Simulation summary

Task: estimate the PBEsol result for W₃Co₂Al₃ in No. 189.
Answer: formation energy 0.00 eV per atom

Task: estimate the vdW-DF2 result for SiO2 in I41/amd.
Answer: mean atomic volume 9.1 Å³ per atom
In experiments on SiO2 (P3221), the volume is 12.55 Å³/atom (diffraction).

Task: estimate the PBEsol result for LiS (lithium disulfide) in No. 139.
Answer: mean atomic volume 20.4 Å³ per atom

Q: What does r2SCAN give for Gd3Al5O12 in Ia-3d?
A: The mean atomic volume is 11.1 Å³ per atom.

Task: estimate the PBEsol result for Cd₅Hg₂STe₆ in No. 8 (biaxial ε∥ = -2.4%, (001) plane).
Answer: mean atomic volume 31.9 Å³ per atom

Q: What does PBEsol give for AlMo₃ in No. 225?
A: The frequency of the lowest Γ-point optical mode (negative values denote imaginary frequencies) is 171.0 cm⁻¹.

Task: estimate the GFN1-xTB (tight binding) result for Ti₄O₅ in No. 87 ((100) biaxial strain, ε∥ = +2%, ε⊥ = 0).
Answer: electronic DOS in a window of about ±0.2 eV centered on the Fermi energy 2.422 states/eV per atom, E_strain 7.919 meV atom⁻¹ and mean in-plane stress (negative in compression) 5.341 GPa

Task: estimate the rev-vdW-DF2 result for TiSnPtS₆ in No. 146 (biaxial ε∥ = +1%, (0001) plane).
Answer: theoretical energy gap 0.41 eV

Task: estimate the SevenNet-l3i5+D3(BJ) (machine-learned potential) result for MgAl₂O₄ (magnesium aluminate) in No. 63.
Answer: formation energy -2.99 eV per atom
In experiments on MgAl2O4 (spinel, Fd-3m), the formation enthalpy is -2288 kJ/mol (298 K).

Q: What does HSE06 give for C₂H₈CdN₂O₄Te₂ in No. 14 (8 GPa)?
A: The theoretical energy gap is 2.99 eV.

Task: estimate the SCAN+rVV10 result for C₅H₇N₁₁O₆ in No. 2 (4 GPa).
Answer: theoretical lowest direct bandgap 1.727 eV

Task: estimate the PBE0 result for wurtzite HgS in P63mc.
Answer: mean atomic volume 26.0 Å³ per atom
Measurements on HgS (F-43m) find a volume of 25.05 Å³/atom (diffraction).

Task: estimate the PBEsol result for Pb₃CaO₄ in No. 65.
Answer: formation energy -1.49 eV per atom

Task: estimate the r2SCAN result for Rb₂UBr₆ in No. 225.
Answer: mean atomic volume 37.3 Å³ per atom

Task: estimate the HSE06 result for Hf₃Zr₂RuN₆ in No. 156.
Answer: electronic DOS in a window of about ±0.4 eV centered on the Fermi energy 0.230 states/eV per atom

Q: What does vdW-DF2 give for MnCo3 in P4/mmm?
A: The formation energy is 0.03 eV per atom.

Q: What does r2SCAN give for BaGa2B2O7 in Cmcm?
A: The mean atomic volume is 12.4 Å³ per atom.
In experiments on BaGa2B2O7 (Cmcm), the volume is 12.36 Å³/atom (diffraction).

Q: What does PBEsol give for Co₅Pd₃ in No. 160 (5 GPa)?
A: The magnetization M is 1.21 μB per atom.

Q: What does PBEsol give for VNb₂Cr₂N₅ in No. 44?
A: The electronic DOS in a window of about ±0.2 eV centered on the Fermi energy is 0.586 states/eV per atom, the spin polarisation near the Fermi level is 15.08 % and the maximum atom-resolved spin moment is 2.162 μ_B.

Task: estimate the PBEsol result for Ga₃BP₄ in No. 121.
Answer: mean atomic volume 17.6 Å³ per atom

Q: What does rev-vdW-DF2 give for 1T-vanadium ditelluride in No. 164 ((0001) biaxial strain, ε∥ = +3%, ε⊥ = 0)?
A: The mean in-plane stress (negative in compression) is 1.915 GPa.

Q: What does r2SCAN+D4 give for Al₂NAs in No. 166?
A: The electronic DOS in a window of about ±0.2 eV centered on the Fermi energy is 0.300 states/eV per atom.

Q: What does HSEsol give for a 2D sheet of InSiTe₃ (in-plane εxx = εyy = -3%)?
A: The theoretical energy gap is 1.36 eV.

Q: What does r2SCAN-L give for MoPd₈ in No. 139 ((001) biaxial strain, ε∥ = +1.5%, ε⊥ = 0) (remark: doubtful: the average over energy may be far from the value at the Fermi level itself, and can even change the other way)?
A: The electronic DOS in a window of about ±0.2 eV centered on the Fermi energy is 0.897 states/eV per atom.

Q: What does HSE06 give for Mg₂Cd₅STe₆ in No. 8?
A: The mean atomic volume is 33.2 Å³ per atom.

Q: What does rMS-RPBEl give for Sc₂W in No. 139?
A: The mean atomic volume is 21.5 Å³ per atom.

Q: What does PBEsol give for Rb₂SeI₆ in No. 225?
A: The birefringence (ne − no) is 0.000.

Task: estimate the rMS-RPBEl result for ordered Ge₀.₅Si₃.₅C in No. 44 (keeping the SnSi₇C₂ lattice).
Answer: electronic DOS in a window of about ±0.2 eV centered on the Fermi energy 0.228 states/eV per atom

Q: What does r2SCAN give for Mn₃Al₃SiGe₂ in No. 39?
A: The energy relative to the Fmm2 ordering is -2.251 meV atom⁻¹.

Q: What does LDA give for USiS in No. 129?
A: The mean atomic volume is 17.6 Å³ per atom.
As measured, it has a volume of 19.59 Å³/atom (diffraction).

Task: estimate the HSE06 result for Co₄RhNi in No. 187 (remark: without LO-TO splitting).
Answer: ω_max(Γ) 280 cm⁻¹

Task: estimate the HSE06 result for Ni2GeO4 in Fd-3m (at 7.5 GPa).
Answer: maximum atom-resolved spin moment 1.703 μ_B and optical transition energy (median) 11.73 eV
Experimentally, Ni2GeO4 (cubic, Fd-3m) at ambient pressure has an ordered moment of 2.2 μB (for Ni, 4.2 K).